Calculated properties

orthorhombic KAuS₂ (potassium gold sulfide) in Cmcm, no. 63
functional: DFT-HSE06
calculated bandgap: 1.91 eV

rhombohedral calcium hexafluorosilicate (CaSiF₆) in R3̄, no. 148, -2% uniaxial strain parallel to [0001]
functional: SevenNet-l3i5+D3(BJ) (machine-learned potential)
remark: doubtful: this method may have relaxed the cell to another structure than the given one
V/N: 15.6 Å³/atom

tetragonal Mg₅Zr₃ intermetallic in I4/mmm, no. 139, biaxially strained by -1.5% in the (001) plane
functional: DFT-r2SCAN
lattice constant a: 4.278 angstrom
c-axis length: 19.17 angstrom
crystal density: 3.741 g cm⁻³
mean nearest-neighbour (NN) spacing: 3.032 angstrom
minimum first-shell distance around Zr: 3.025 angstrom
longest Zr–neighbour distance in the first coordination sphere: 3.405 angstrom

MgScIn6 in P4/mmm
functional: PET-OMat-S (machine-learned potential)
remark: without LO-TO splitting
highest phonon wavenumber at q = 0 (without LO–TO splitting): 162 cm-1

hexagonal InBi₂ intermetallic in P6/mmm, no. 191
functional: rev-vdW-DF2
average DOS within approximately ±0.2 eV of the Fermi level: 0.519 states/eV per atom

LiLa2FeO6 in R-3, -3% biaxial strain in the (11-20) plane
functional: PBEsol+U
remark: not the ground state
net spin moment: 0.30 μB/atom

Bi3GaS3Te3 in Pm, +2.4% biaxial strain in the (001) plane, other dimensions held
functional: GW (G0W0 from r2SCAN)
calculated smallest direct gap: 1.357 eV
optical transition energy (median): 3.626 eV

NbMoS₄ (niobium molybdenum sulfide), free-standing 2D crystal, biaxial strain ε_∥ = +1%
functional: DFT (LDA)
vacuum work function: 6.31 eV

hexagonal C₂SbSnZr₄ in P6̄m2, no. 187
functional: MS-B86bl
V/N: 18.0 Å³/atom

CsCl-type CsBr in Pm-3m
functional: DFT-HSE06
calculated bandgap: 5.50 eV
measured: band gap = 7.3 eV

monoclinic MgCu₂In₂S₅ (magnesium copper indium sulfide) in Cm, no. 8
functional: DFT-r2SCAN
crystal density: 4.152 g cm⁻³
mean nearest-neighbour (NN) spacing: 2.347 angstrom

Cd5Se4Te in R3m, +1% biaxial strain in the (11-20) plane
functional: Stillinger-Weber (force field)
V/N: 29.2 Å³/atom

Ni9AlSn2 in I4/mmm, I4/mmm order with 67% unlike pairs
functional: DFT-PBEsol
net spin moment: 0.04 μB/atom

tetragonal NbCo₃ intermetallic in I4/mmm, no. 139
functional: PET-OMat-S (machine-learned potential)
V/N: 12.3 Å³/atom

triclinic C₁₆H₁₀HgN₄O₂ in P1̄, no. 2
functional: N12
electron effective mass: 1.25 m_e

tetragonal PdCuSb₄ (palladium copper antimonide) in P4/mmm, no. 123
functional: SevenNet-l3i5 (machine-learned potential)
remark: without LO-TO splitting
highest phonon wavenumber at q = 0 (without LO–TO splitting): 113 cm-1

rhombohedral Lu₃RhO (lutetium rhodium oxide) in R3̄c, no. 167
functional: PET-OMat-S (machine-learned potential)
modulus of rigidity (Hill average): 41.91 GPa
Hill-averaged Young's modulus: 110.6 GPa
stiffness matrix element C11: 160.4 GPa
stiffness matrix element C12: 94.04 GPa
stiffness matrix element C13: 58.09 GPa
stiffness matrix element C33: 175.9 GPa

Zn2Hg2S3Te in R3m
functional: DFT-r2SCAN
remark: doubtful: the gap is so narrow that the bands may be crossed or inverted
calculated smallest direct gap: 0.021 eV

CaIn2Bi in P4/mmm
functional: PET-MAD-S 1.6 (machine-learned potential)
remark: without LO-TO splitting
highest phonon wavenumber at q = 0 (without LO–TO splitting): 174 cm-1

monoclinic FO₂RbSe in P2₁/m, no. 11, +1.6% biaxial strain in (001), no Poisson relaxation
functional: DFT-r2SCAN
electron effective mass: 1.32 m_e

monoclinic S₄SnTe in P2/m, no. 10
functional: r2SCAN+D3(BJ)
compression modulus: 33 GPa

hexagonal Sc₂Co₃Fe intermetallic in P6₃/mmc, no. 194
functional: DFT-r2SCAN
remark: doubtful
modulus of rigidity (Hill average): 36.30 GPa
Hill-averaged Young's modulus: 100.0 GPa
stiffness matrix element C11: 185.5 GPa
stiffness matrix element C12: 137.4 GPa
stiffness matrix element C13: 84.23 GPa
stiffness matrix element C33: 241.0 GPa

tetragonal AgYTe₂ (silver yttrium telluride) in I4̄2d, no. 122
functional: SCAN
hole effective mass m_h* harmonically averaged over directions: 1.315 m_e

BeHgZn2S3Se in Cm
functional: DFT-HSE06
ΔH_f: -0.73 eV atom⁻¹

corundum-type V2O3 in R-3c
functional: DFT-r2SCAN
lattice constant a: 4.982 angstrom
c-axis length: 14.04 angstrom
crystal density: 4.949 g cm⁻³
mean nearest-neighbour (NN) spacing: 1.973 angstrom
measured: a = 4.952, c = 14.005 Å (corundum, 298 K), density = 4.87 g/cm³ (corundum, given as specific gravity)

AlN in Fm-3m
functional: rSCAN
calculated bandgap: 5.41 eV
measured: AlN (hexagonal): band gap = 6.2 eV (300 K, direct)

BaSn7P10 in P1
functional: SCAN
remark: doubtful: it includes the strain energy of another functional's geometry
ΔH_f: -0.09 eV atom⁻¹

rhombohedral Y₆MoO₁₂ (yttrium molybdenum oxide) in R3̄, no. 148
functional: DFT-PBEsol
ΔH_f: -3.41 eV atom⁻¹

orthorhombic AgFe₂SbTe₄ in Aem2, no. 39, biaxially strained by -1.2% in the (001) plane
functional: SevenNet-0 (machine-learned potential)
E_strained − E_unstrained: 0.650 meV per atom
mean biaxial stress (tension positive): -0.267 GPa

Sr3CdO4 in Pm-3m
functional: DFT-r2SCAN
compression modulus: 101 GPa

orthorhombic Sc₂ZnCoGa₄ intermetallic in Amm2, no. 38
functional: SG4
average DOS within approximately ±0.2 eV of the Fermi level: 0.391 states/eV per atom

orthorhombic TiMoNiRu₅ intermetallic in Pmm2, no. 25
functional: PET-OMat-S (machine-learned potential)
V/N: 13.9 Å³/atom